DFT results

Compound, Symmetry, System, Theory, Calculated Eg [eV], experiment
TiTa2Si6(001) surface, "C222, #21", 6.6 Å film, PBE, 0.00, -
CaMgCuS3, "P-62m, #189", -, BLYP, 0.00, -
ordered YbSe0.5S0.5, "P4/mmm, #123", -, HSEsol, 0.71, -
PbSb2O6, P-31m, -, HSE06@PBE, 3.11, "band gap = 3.54 eV (powder, UV-vis diffuse reflectance)"
K4ZnP2(11-20) surface, "R-3m, #166", 11.2 Å film, HSE06@PBE, 1.22, -
ordered Hf0.5Ti0.5O2, "I-4m2, #119", -, HSE06, 3.71, "Hf0.5Ti0.5O2 (orthorhombic, Pbcn): optical gap = 3.42 eV (nanostructure, nanocrystalline sputtered film, allowed indirect transition, optical transmission)"
CsCdBr3, P63/mmc, "(10-10) surface, 13.2 Å film", PBEsol, 3.04, bulk CsCdBr3 (P63/mmc): optical gap = 4.1 eV (experimental value quoted from earlier work)
ScSbSe2Te, "R3m, #160", -, LDA, 0.47, -
HfZr2NbTi4Si8, Pmm2, -, LDA (VWN), 0.00, -
cuprite Cu2O(111) surface, -, 12.5 Å film, PBE, 0.43, bulk Cu2O (Pn-3m): band gap = 2.0 eV (0 K)
MgPbSSe, R3m, "(11-20) surface, 6.1 Å film", HSE06, 1.40, -
ThTl3, -, "(111) thin film, about 11 Å thick", PBEsol, 0.00, -
Ag2NiSn, -, "(100) thin film, about 9 Å thick (on the ordered crystal's own axes), with Au for the outermost Ni", PBEsol, 0.00, -
ScInAl2O6, "R3, #146", -, HSE06, 5.32, -
AuAg2(0001) surface, "P-3m1, #164", 7.2 Å film, revPBE, 0.00, -
HfO2, -, "(100) film, about 12 Å thick, with S for the outermost O", HSE06@PBE, 2.66, -
NiFe(11-20) surface, "P-6m2, #187", 6.2 Å film, PBE, 0.00, -
ordered BeTe0.5Se0.5, "P-4m2, #115", -, GLLB-SC, 2.99, -
NbWO4(100) surface, "Cmmm, #65", 7.0 Å film, PBE, 0.00, -
AgSbTeSe, "I-4m2, #119", -, LDA, 0.00, -
ZrS2, "P-3m1, #164", "two-dimensional (2D) nanosheet, 5 layers", HSE06@PBE, 1.80, bulk ZrS2 (P-3m1): band gap = 1.82 eV
ordered Ga0.5Al0.5N(11-20) surface, "P3m1, #156", 4.8 Å film, PBE0@PBE, 3.47, -
1T-SnSe2, P-3m1, "sheet, 2 layers", HSE03, 1.12, bulk SnSe2 (P-3m1): band gap = 1.05 eV (approximate value)
VSn2PtS8, P2, "sheet, 1 layer", vdW-DF2, 0.00, -